Calculated properties

## aluminum (No. 139)
PET-OMAD-S (machine-learned potential) results
volume: 16.2 Å³/atom
measured: Al (Fm-3m): volume 16.60 Å³/atom (diffraction)

## ZrAs2 (Pnma)
LDA results
volume: 18.3 Å³/atom
measured: volume 18.87 Å³/atom (diffraction)

## AlGaAsSb (No. 6)
PBE results
volume: 26.9 Å³/atom

## Ta2VCN2 (No. 38)
PBE results
volume: 11.2 Å³/atom

## Sn2SSe (No. 166)
PBE results
volume: 26.7 Å³/atom

## Al4P3N (No. 215)
PBE results
volume: 17.8 Å³/atom

## HfZr2Se6 (P-31m)
PET-OMat-S+D3(BJ) (machine-learned potential) results
volume: 24.3 Å³/atom

## K2AgSbCl6 (No. 225)
PBEsol results
volume: 28.8 Å³/atom

## CdZnO2 (cadmium zinc oxide) (No. 65)
PBEsol+U results
volume: 14.6 Å³/atom

## HfNiSi2 (Pmn21)
PBEsol results
volume: 13.8 Å³/atom

## intermetallic Au2InSn (No. 31)
PBEsol results
volume: 21.3 Å³/atom

## Ge2NBr (No. 31)
rVV10 results
volume: 20.2 Å³/atom

## ilmenite-type MgSnO3 (R-3)
r2SCAN+D3(BJ)-ATM results
volume: 11.2 Å³/atom

## Cd2PCl (No. 156)
PBEsol results
volume: 27.3 Å³/atom

## r-TiAl2
EAM (force field) results
volume: 16.6 Å³/atom
measured: TiAl2 (Cmmm): volume 16.09 Å³/atom (diffraction)

## Zn4CdS4Se (No. 8)
PET-MAD-S 1.6 (machine-learned potential) results
volume: 21.2 Å³/atom

## rhombohedral bismuth
LDA results
volume: 34.0 Å³/atom
measured: volume 35.39 Å³/atom (diffraction)

## intermetallic TaNbBi2 (No. 7)
PBEsol results
volume: 22.7 Å³/atom

## rock-salt lead telluride
PBEsol results
volume: 33.3 Å³/atom
measured: volume 33.60 Å³/atom (diffraction)

## Li4BrCl3 (No. 221)
PBEsol results
volume: 17.2 Å³/atom

## Pb2SSe (No. 166)
PBEsol results
volume: 26.9 Å³/atom

## hcp iridium
MEAM (force field) results
volume: 14.2 Å³/atom
measured: Ir (Fm-3m): volume 14.15 Å³/atom (diffraction)

## TiVWN3 (Amm2)
PBE results
volume: 9.6 Å³/atom

## wurtzite aluminum nitride
PET-OMAD-S (machine-learned potential) results
volume: 10.5 Å³/atom
measured: volume 10.43 Å³/atom (diffraction)

## MoP (P63/mmc)
MACE-MPA-0 (machine-learned potential) results
volume: 14.2 Å³/atom
measured: MoP (P-6m2): volume 14.35 Å³/atom (diffraction)

## In2GaAl2N5 (Imm2)
PET-OMat-S (machine-learned potential) results
volume: 12.8 Å³/atom

## L12 Fe3Ni (Pm-3m)
PBE results
volume: 11.7 Å³/atom

## intermetallic NiAl2 (No. 71)
MEAM (force field) results
volume: 13.3 Å³/atom

## BaAg2O2 (barium silver oxide) (No. 141)
MACE-MPA-0 (machine-learned potential) results
volume: 19.7 Å³/atom

## RuPd2NiGe2 (ruthenium palladium nickel germanide) (No. 115)
MACE-MPA-0 (machine-learned potential) results
volume: 14.8 Å³/atom

## Ga2SeS (No. 160)
LDA results
volume: 22.1 Å³/atom

## Mo2S3Se (Cm)
PBE+D3(BJ) results
volume: 17.9 Å³/atom